Computed values

DFT-LDA predicts that MnFePd$_{3}$Ni$_{3}$ (P4mm) (-1% isotropic strain within the (001) plane) has a density of electronic states g(E) within roughly 0.2 eV on either side of the Fermi level of 0.744 states/eV per atom, a spin polarization around the Fermi energy of -30.30 % and a highest spin magnetic moment among all atomic sites of 3.480 μB.
revPBE predicts that Ni (Fm-3m) has a density of electronic states g(E) within roughly 0.2 eV on either side of the Fermi level of 1.730 states/eV per atom, an avg. Fermi velocity v$_{F}$ of 2.791 10⁵ m/s, a spin polarization around the Fermi energy of -79.91 % and a highest spin magnetic moment among all atomic sites of 0.673 μB. In experiments on it, the ordered moment is 0.62 μB (for Ni, neutron scattering).
DFT (PBEsol) predicts that LiCuBi$_{2}$S$_{6}$ (R3) (+1.2% isotropic strain within the (0001) plane) has a density of electronic states g(E) within roughly 0.2 eV on either side of the Fermi level of 0.685 states/eV per atom, a strain energy of 1.153 meV atom⁻¹ and an avg. in-plane stress (+ = tension) of 0.804 GPa.
WC gives lutetium mononitride (Fm-3m) (-0.8% isotropic strain within the (001) plane) a density of electronic states g(E) within roughly 0.2 eV on either side of the Fermi level of 0.047 states/eV per atom.
DFT (PBEsol) gives ordered Zr$_{0.5}$Hf$_{0.5}$Si (P2$_{1}$/m) a density of electronic states g(E) within roughly 0.2 eV on either side of the Fermi level of 0.239 states/eV per atom.
DFT (PBE) gives nickel monoarsenide (P6$_{3}$/mmc) (starting prototype: wurtzite) (remark: doubtful) a density of electronic states g(E) within roughly 0.2 eV on either side of the Fermi level of 0.768 states/eV per atom and an avg. Fermi velocity v$_{F}$ of 5.086 10⁵ m/s.
PBE+D3(BJ) gives SbGaSe$_{2}$Te (Cm) (-1.5% isotropic strain within the (100) plane) a density of electronic states g(E) within roughly 0.2 eV on either side of the Fermi level of 0.337 states/eV per atom, a strain energy of 2.902 meV atom⁻¹ and an avg. in-plane stress (+ = tension) of -1.191 GPa.
DFT (PBE) predicts that Sr2RuSnO6 (I4/m) ([100] axis strained uniaxially by -1.2%) (remark: not the ground state) has a density of electronic states g(E) within roughly 0.2 eV on either side of the Fermi level of 0.452 states/eV per atom, a spin polarization around the Fermi energy of -99.74 %, a highest spin magnetic moment among all atomic sites of 1.409 μB, a strain energy of 1.202 meV atom⁻¹ and an axial stress under uniaxial loading (tensile positive) of -1.889 GPa.
DFT (PBEsol) gives SbB4As5 (R3m) a density of electronic states g(E) within roughly 0.2 eV on either side of the Fermi level of 0.115 states/eV per atom.
WC predicts that CrGa$_{4}$ (Immm) (constrained to the MoGa$_{4}$ lattice) has a density of electronic states g(E) within roughly 0.2 eV on either side of the Fermi level of 0.568 states/eV per atom, a spin polarization around the Fermi energy of 10.65 % and a highest spin magnetic moment among all atomic sites of 3.297 μB.
r2SCAN meta-GGA predicts that NbOTe (Cmmm) has a density of electronic states g(E) within roughly 0.2 eV on either side of the Fermi level of 0.643 states/eV per atom.
r2SCAN meta-GGA predicts that La$_{2}$FeAlO$_{6}$ (Fm-3m) has a density of electronic states g(E) within roughly 0.2 eV on either side of the Fermi level of 0.693 states/eV per atom, a spin polarization around the Fermi energy of -35.09 % and a highest spin magnetic moment among all atomic sites of 2.531 μB.
DFT (PBEsol) predicts that an atomically thin sheet of NbMoTe$_{4}$ (strained -0.5% along both in-plane axes) has a density of electronic states g(E) within roughly 0.2 eV on either side of the Fermi level of 0.335 states/eV per atom.
r2SCAN meta-GGA predicts that TaSbSe$_{5}$ (I4mm) has a density of electronic states g(E) within roughly 0.2 eV on either side of the Fermi level of 0.447 states/eV per atom.
revPBE gives Hf2ZrCN2 (P-3m1) a density of electronic states g(E) within roughly 0.2 eV on either side of the Fermi level of 0.269 states/eV per atom.
LAK predicts that ordered Ta$_{0.5}$Nb$_{0.5}$C (P-6m2) has a density of electronic states g(E) within roughly 0.2 eV on either side of the Fermi level of 0.406 states/eV per atom and an avg. Fermi velocity v$_{F}$ of 6.482 10⁵ m/s.
WC predicts that AgZr$_{2}$ (I4/mmm) has a density of electronic states g(E) within roughly 0.2 eV on either side of the Fermi level of 0.625 states/eV per atom.
DFT (PBE) gives MnCoNiPb (F-43m) (constrained to the MnCoNiSn lattice) a density of electronic states g(E) within roughly 0.2 eV on either side of the Fermi level of 0.880 states/eV per atom, an avg. Fermi velocity v$_{F}$ of 3.168 10⁵ m/s, a spin polarization around the Fermi energy of -45.61 % and a highest spin magnetic moment among all atomic sites of 3.357 μB.
WC gives RuCuAl$_{2}$ (Cmme) a density of electronic states g(E) within roughly 0.2 eV on either side of the Fermi level of 0.483 states/eV per atom.
PBE+D3(BJ) predicts that TaVS5 (Pmm2) (+0.75% shear strain between [100] and [010]) has a density of electronic states g(E) within roughly 0.2 eV on either side of the Fermi level of 0.268 states/eV per atom, a strain energy of 0.079 meV atom⁻¹ and a shear stress σ$_{s}$ of 0.146 GPa.
DFT-LDA gives ordered RuGe$_{0.5}$Si$_{0.5}$ (Pmn2$_{1}$) (+1% isotropic strain within the (001) plane) a density of electronic states g(E) within roughly 0.2 eV on either side of the Fermi level of 0.699 states/eV per atom.
r2SCAN meta-GGA gives hexagonal molybdenum monophosphide (-3% isotropic strain within the (0001) plane) a density of electronic states g(E) within roughly 0.2 eV on either side of the Fermi level of 0.321 states/eV per atom and an avg. Fermi velocity v$_{F}$ of 7.292 10⁵ m/s.
r2SCAN meta-GGA predicts that AuIn$_{2}$Sb$_{2}$ (Aea2) (remark: doubtful) has a density of electronic states g(E) within roughly 0.2 eV on either side of the Fermi level of 0.412 states/eV per atom.
r2SCAN meta-GGA gives LuPtSn (P-62m) ((0001) plane strained biaxially by +3%, remaining dimensions unchanged) a density of electronic states g(E) within roughly 0.2 eV on either side of the Fermi level of 0.354 states/eV per atom, a strain energy of 30.16 meV atom⁻¹ and an avg. in-plane stress (+ = tension) of 7.375 GPa.